Calculated properties

| compound | space group | case | theory | remark | result | measured |
|---|---|---|---|---|---|---|
| Th2Co11Ni6 | R-3m, No. 166 | - | DFT (r2SCAN) | - | ΔHf -0.15 eV/atom | - |
| γ-MnS | P63mc, No. 186 | - | hybrid DFT (HSE06) | - | calculated band gap 3.88 eV | - |
| Mg(BH4)2 | P-3m1, No. 164 | - | vdW-DF-cx | - | average volume per atom 9.6 Å³/atom | - |
| LiAuS | Fddd | - | r2SCAN+rVV10 | - | net magnetization 0.00 μB per atom | - |
| KAuBi | P63/mmc, No. 194 | - | hybrid DFT (HSE06) | - | average volume per atom 34.6 Å³/atom | - |
| La3BN4 | R-3c, No. 167 | against: water | DD-RSH-CAM | - | bandgap calculated with the DD-RSH-CAM functional 2.21 eV | - |
| CsBaSb | F-43m, No. 216 | - | r2SCAN+rVV10 | - | ΔHf -0.85 eV/atom | - |
| Cs2Sn3Se7 | P1, No. 1 | - | hybrid DFT (HSE06) | - | calculated band gap 1.70 eV | - |
| K4Al3Si3O12Cl sodalite | - | - | DFT (r2SCAN) | - | ρ 2.28 g/cm^3; decomposition energy ΔEd (compound minus competing phases) 3 meV per atom; cohesive energy 5.72 eV/atom | - |
| Mn3ReN4 | P-43m | - | DFT (r2SCAN) | - | ρ 7.02 g/cm^3; cohesive energy 4.97 eV/atom; density of states at the Fermi level 0.277 per eV per atom | - |
| NaCrF3 | P-1 | - | DFT-PBE | - | max. atomic moment 3.03 μ_B; μ_0M_s 0.68 T; FM stabilisation energy against the most favourable competing order 2 meV per magnetic atom | - |
| Ta6AlSn | Pm-3, No. 200 | - | DFT-PBE | - | average volume per atom 18.3 Å³/atom | - |
| U3ZrSb5 | P63/mcm | - | DFT (r2SCAN) | - | max. atomic moment 2.55 μ_B; μ_0M_s 0.39 T; absolute value of the spin polarization at EF 65 %; FM stabilisation energy against the most favourable competing order 6 meV per magnetic atom | - |
| Pb3O2(TeO3) | Cmc21 | - | DFT-PBE | - | calculated band gap 2.29 eV | - |
| wurtzite MnTe | P63mc | - | r2SCAN+rVV10 | - | average volume per atom 31.0 Å³/atom | MnTe (P63/mmc): volume = 26.62 Å³/atom (diffraction) |
| SrCa2Bi2 | Cmc21, No. 36 | - | r2SCANh | - | calculated band gap 0.95 eV | - |
| Fe2Co6H | I4/mmm, No. 139 | - | DFT (r2SCAN) | - | ρ 8.47 g/cm^3; decomposition energy ΔEd (compound minus competing phases) 78 meV per atom; cohesive energy 4.47 eV/atom; density of states at the Fermi level 0.68 per eV per atom | - |
| LiNiO2 | P21/c | double counting: following, kelvin: 600 | PBEsol+DMFT at 600 K | - | relative spectral weight of the magnetic ions at the poorer edge of that gap 0.0 % | - |
| CoC4N3 | C2/m | - | r2SCAN+rVV10 | - | ρ 2.48 g/cm^3; decomposition energy ΔEd (compound minus competing phases) 501 meV per atom; cohesive energy 5.79 eV/atom | - |
| Ti3OS | Cmcm, No. 63 | - | DFT-PBE | - | calculated band gap 0.00 eV | - |
| PbV2O6 | C2/m, No. 12 | - | hybrid DFT (HSE06) | - | calculated lowest direct bandgap 3.09 eV | PbV2O6 (Pnma): band gap = 2.6 eV |
| K2MgSbI | P63/mmc | - | optB86b-vdW | - | average volume per atom 37.5 Å³/atom | - |
| MgBe2O3 | Cc | - | hybrid DFT (HSE06) | - | calculated lowest direct bandgap 7.21 eV; ρ 3.03 g/cm^3 | - |
| NaEuTiO4 | P4/nmm, No. 129 | - | DFT (r2SCAN) | - | ρ 5.38 g/cm^3; decomposition energy ΔEd (compound minus competing phases) 40 meV per atom; cohesive energy 5.75 eV/atom | - |
| CaCu5-type ThCo5 | - | - | DFT-PBE | - | calculated band gap 0.00 eV | - |
| AgFeOF2 | F222, No. 22 | - | r2SCAN+U | - | ρ 5.33 g/cm^3 | - |
| claudetite I (As2O3) | - | - | DD-r2SCANH with spin-orbit coupling | - | calculated band gap 6.13 eV | band gap = 4.0 eV (monoclinic) |
| 3R-CuRhO2 | - | - | DFT (r2SCAN) | - | net magnetization 0.00 μB per atom | - |
| MgZrNi | Fmmm, No. 69 | - | DFT (r2SCAN) | the magnetic order is undecided | net magnetization 0.12 μB per atom | - |
| Fe2TiSi | Fm-3m | compare: mixture | LDA against the same mixture | - | LDA decomposition energy (compound minus competing-phase mixture) -216 meV per atom | - |
| Cs3Co2O5 | C2/m, No. 12 | - | DFT (r2SCAN) | - | calculated lowest direct bandgap 1.27 eV | - |
| NaLi4TaO5 | C2/m, No. 12 | - | DFT (r2SCAN) | - | bulk modulus B0 96 GPa | - |